DFT results

WSeTe in P63mc / PBE+D3(BJ) / mean atomic volume 21.9 Å³ per atom
AgCu3O2 in R-3m, (0001) surface, 12.5 Å film / PW91+U (remark: doubtful: it includes the strain energy of another functional's geometry) / surface formation energy 0.31 J/m2
(110) InP surface, 16.7 Å film / HSE06@PBE / ionization potential (IP) 5.56 eV [experiment: ionisation energy = 5.85 eV ((110) face, photoemission)]
Mo3TaS6Se2 in Pm / PBE+D3(BJ) / lattice constant a 5.580 Å / cell parameter along the b axis 3.223 Å / c 12.16 Å